Computed values

crystal & space group & expt. & theory & heat of formation [eV per atom] \\
\hline
orthorhombic ordered InTe$_{0.5}$S$_{0.5}$ & Pmmn & - & r2SCAN+rVV10 & -0.5 \\
Cs4PtCN2 & C2/m & - & DFT (r2SCAN) & -0.4 \\
rhombohedral Ba$_2$LuBeO$_3$(BO$_3$) & R3m & - & DFT (r2SCAN) & -3.2 \\
trigonal potassium sodium oxide (KNa$_5$O$_3$) & P3m1 & - & hybrid DFT (HSE06) & -1.1 \\
Fe2NiP & I-4 & - & DFT (PBE) & -0.3 \\
CaPd6Al & P4/mmm & - & DFT (r2SCAN) & -0.5 \\
monoclinic Cs$_2$Hg$_3$Ge$_2$Te$_8$ & C2 & - & r2SCAN+rVV10 & -0.4 \\
hexagonal titanium cobalt silicide (TiCo$_3$Si$_2$) & P6/mmm & - & DFT (r2SCAN) & -0.4 \\
Ba3Sb4O13 & R3m & - & DFT (r2SCAN) & -2.0 \\
Ruddlesden-Popper K$_3$Cu$_2$F$_7$ & - & - & DFT (r2SCAN) & -2.5 \\
trigonal sodium gadolinium fluoride (NaGdF$_4$) & P3 & NaGdF4 (alloy, P-6): formation enthalpy -2306 kJ/mol (298 K, oxide melt solution calorimetry) & r2SCAN+rVV10 & -4.0 \\
orthorhombic Zr-Ir-Pt-Cu compound ZrIrPtCu & Pmmm & - & DFT (r2SCAN) & -0.8 \\